Compound	Symmetry	Case	expt.	Functional	Calculated bandgap energy [eV]
hexagonal niobium disilicide	-	-	band gap = 0 eV (a metal, no gap)	DFT (r2SCAN)	0.0
thallium hexafluoroantimonate(100)	C2/m, #12	film 11.4 angstroms in thickness	-	HSE12s	5.3
SrPt2GaGe	P4/nmm	-	-	hybrid DFT (HSE06)	0.0
LaNi2Zn5	-	(010) film, about 7 Å thick (on the ordered crystal's own axes)	-	optB88-vdW	0.0